- sodium bismuth sulfide (NaBiS2) (R-3m), (0001) in-plane biaxial strain of +1.6%: PET-MAD-S 1.6 (machine-learned potential) volume 24.4 Å³ per atom
- Mg3Hg2S2Se3 (R3m): PET-OMat-S (machine-learned potential) volume 26.9 Å³ per atom
- Cd2Sn2SSe3 (Pm), at a pressure of 2 GPa: rev-vdW-DF2 volume 24.0 Å³ per atom
- Heusler CuRh2Sn (Fm-3m): MACE-MPA-0 (machine-learned potential) volume 15.1 Å³ per atom; vs experiment: volume = 14.51 Å³/atom (diffraction)
- TiSiC2 (P63mc): DFT (PBEsol) volume 11.7 Å³ per atom
- GaAlN2 (P3m1), -1% biaxial strain in the (0001) plane: DFT (PBEsol) volume 10.8 Å³ per atom
- Al2TeSe (R3m): PET-OMAD-S+D3(BJ) (machine-learned potential) volume 25.9 Å³ per atom
- Zr8Si7Ge (C2/m): DFT (PBEsol) volume 17.8 Å³ per atom
- L11 CuNi (R-3m), at a pressure of 2 GPa: DFT (PBEsol) volume 10.6 Å³ per atom
- ZrCoN2Cl (F222): DFT (PBEsol) volume 14.6 Å³ per atom
- Ni2PdPtSi4 (Pm), (100) in-plane biaxial strain of +2%: DFT (PBE) volume 14.0 Å³ per atom
- Al3PAs2 (P3m1): SevenNet-0 (machine-learned potential) volume 22.6 Å³ per atom
- Ge2Ga2S5 (P-3m1): rev-vdW-DF2 volume 19.3 Å³ per atom
- Pb2SSe (R-3m): DFT (PBEsol) volume 27.0 Å³ per atom
- Ti2LuCsO6 (Amm2), at a pressure of 3 GPa: r2SCAN meta-GGA volume 12.4 Å³ per atom
- YScAuGa (P-43m), at 1.5 GPa: PET-MAD-S 1.6 (machine-learned potential) volume 20.7 Å³ per atom
- Ge8S3Se3Te2 (Pm): DFT-LDA volume 22.0 Å³ per atom
- silver(II) oxide (AgO) (P4_2/mmc): DFT (PBE) volume 15.1 Å³ per atom; vs experiment: AgO (C2/c): volume = 13.33 Å³/atom (diffraction)
- GaAl2P3 (P3m1): GFN1-xTB (tight binding) volume 21.8 Å³ per atom
- rhodium monotelluride (RhTe) (P6_3mc): DFT (PBEsol) volume 22.6 Å³ per atom; vs experiment: RhTe (P63/mmc): volume = 19.51 Å³/atom (diffraction)
- Mn2SbCd (P-6m2): PET-OMat-S (machine-learned potential) volume 21.0 Å³ per atom
- PtPdSi2 (Pmn2_1), (001) in-plane biaxial strain of +3%: DFT (PBE) volume 15.7 Å³ per atom
- ScGe2GaSe5 (P3m1): rVV10 volume 23.8 Å³ per atom
- Al5Hg (P-6m2): PET-OMAD-S (machine-learned potential) volume 17.5 Å³ per atom
- GaAu6Si2 (P-62m): DFT (PBEsol) volume 16.5 Å³ per atom
- Na2Ti2Sb2O (I4/mmm): MACE-MPA-0 (machine-learned potential) volume 20.5 Å³ per atom; vs experiment: volume = 20.40 Å³/atom (diffraction)
- YScO3 (P3m1), at a pressure of 10 GPa: DFT (PBE) volume 11.8 Å³ per atom
- B11 CuTi: EAM (force field) volume 14.8 Å³ per atom; vs experiment: volume = 14.22 Å³/atom (diffraction)
- CuPt-ordered InGaSb2 (R3m): PBE+D3 volume 32.9 Å³ per atom
- ZnCdMg4O6 (P2/m), at a pressure of 8 GPa: DFT (PBEsol) volume 9.6 Å³ per atom
- Hf2Pd (Fm-3m): DFT (PBEsol) volume 21.6 Å³ per atom; vs experiment: Hf2Pd (I4/mmm): volume = 19.48 Å³/atom (diffraction)
- Al2GaInN4 (P3m1), (0001) in-plane biaxial strain of +2%: PET-OMat-S+D3(BJ) (machine-learned potential) volume 12.3 Å³ per atom